How well do first-principles methods describe Ba2CoO4 (Pnma)?

Volume
- calculated, r2SCAN: 16.79 Å³/atom
- calculated, HSE06: 16.9 Å³/atom
- calculated, r2SCAN+U: 16.81 Å³/atom
- measured: 16.52 Å³/atom (diffraction)